Simulation summary

Sn3PO4F3 in P1
functional: SCAN+rVV10
calculated maximum bandgap in the neighbourhood of the Fermi energy: 4.225 eV
calculated energy gap between occupied and unoccupied states: 4.225 eV
lab value: Sn3PO4F3 (R3): band gap = 4.31 eV (powder, 295 K, diffuse reflectance)

CuFeBr3I in P1, S dopant on a Br site (SBr) (site 2 of 3), sublattice concentration 1/12
functional: r2SCANh
remark: doubtful
calculated maximum bandgap in the neighbourhood of the Fermi energy: 0.875 eV

In7GaSe5S3 in P3m1, P dopant on a S site (PS) (site 3 of 3), sublattice concentration 1/12
functional: r2SCAN50
remark: doubtful
calculated maximum bandgap in the neighbourhood of the Fermi energy: 2.163 eV

Bi2Sb2S3Te3, neutral antisite Bi on the Te sublattice (BiTe) (next to 2 Bi and 1 Sb) in a sheet, periodic cell with 20 atoms
functional: HISS
calculated maximum bandgap in the neighbourhood of the Fermi energy: 0.952 eV
calculated energy gap between occupied and unoccupied states: 0.000 eV

Cd3STe2 in P1, P dopant on a Te site (PTe) (site 1 of 4), sublattice concentration 1/8
functional: HSE06
calculated maximum bandgap in the neighbourhood of the Fermi energy: 0.984 eV
calculated energy gap between occupied and unoccupied states: 0.000 eV

Na2TlFeO4 in P2/m
functional: HSE06
calculated maximum bandgap in the neighbourhood of the Fermi energy: 2.606 eV
calculated energy gap between occupied and unoccupied states: 2.606 eV
largest atomic spin magnetic moment: 4.192 μB

Na2MgH4S2O8 in P-1, Se dopant on an O site (SeO) (site 4 of 4), sublattice concentration 1/16
functional: rev-vdW-DF2
calculated maximum bandgap in the neighbourhood of the Fermi energy: 3.374 eV
calculated energy gap between occupied and unoccupied states: 3.374 eV

wolframite-type MgMoO4, Hf dopant on a Mo site (HfMo), sublattice concentration 1/4
functional: GW (G0W0@r2SCAN)
calculated maximum bandgap in the neighbourhood of the Fermi energy: 2.467 eV
calculated energy gap between occupied and unoccupied states: 1.233 eV
lab value: MgMoO4 (C2/m): optical gap = 4.97 eV (the energy at which the edge's Urbach tails converge, from 100 to 500 K, by optical absorption, on a single crystal)

MgLaNO in Pca21, Ga dopant on a Mg site (GaMg), sublattice concentration 1/8
functional: AM05
calculated maximum bandgap in the neighbourhood of the Fermi energy: 0.995 eV
calculated energy gap between occupied and unoccupied states: 0.000 eV

Ga2Al5P4As3 in R3m, N substituting for P (site 3 of 4), 1 in 16
functional: HSE06
calculated maximum bandgap in the neighbourhood of the Fermi energy: 1.119 eV
calculated energy gap between occupied and unoccupied states: 1.119 eV

NaLa2TlTe4 in P2/m, neutral La interstitial, 32-atom cell
functional: optB88-vdW
calculated maximum bandgap in the neighbourhood of the Fermi energy: 0.782 eV
calculated energy gap between occupied and unoccupied states: 0.000 eV

ScIn2AlN4 in P2/m, S dopant on a N site (SN) (next to 2 Al, 3 In and 1 Sc), sublattice concentration 1/16
functional: HSE06
calculated maximum bandgap in the neighbourhood of the Fermi energy: 1.329 eV
calculated energy gap between occupied and unoccupied states: 0.000 eV

cubic SrTiO3 in Pm-3m, Co substituting for Ti, 1 in 8
functional: PBEsol
remark: doubtful: the cell's symmetry or starting geometry may have kept it from a lower structure
calculated maximum bandgap in the neighbourhood of the Fermi energy: 0.688 eV
calculated energy gap between occupied and unoccupied states: 0.000 eV
lab value: undoped SrTiO3 (perovskite, Pm-3m): band gap = 3.3 eV

Hf3ZrO8 in I-42m, Bi substituting for Zr, 1 in 5
functional: HSE06
calculated maximum bandgap in the neighbourhood of the Fermi energy: 3.497 eV
calculated energy gap between occupied and unoccupied states: 1.059 eV
total spin moment ms of the cell: 1 μB
largest atomic spin magnetic moment: 0.208 μB

Cd4Hg2Se3Te3 in Pm, neutral Hg monovacancy (VHg) (site 2 of 2), periodic cell with 24 atoms
functional: HSE06
calculated maximum bandgap in the neighbourhood of the Fermi energy: 0.853 eV
calculated energy gap between occupied and unoccupied states: 0.000 eV

GeSb2Te4 in R3m, Ru dopant on a Ge site (RuGe), sublattice concentration 1/4
functional: B1WC
remark: doubtful
calculated maximum bandgap in the neighbourhood of the Fermi energy: 0.237 eV
calculated energy gap between occupied and unoccupied states: 0.237 eV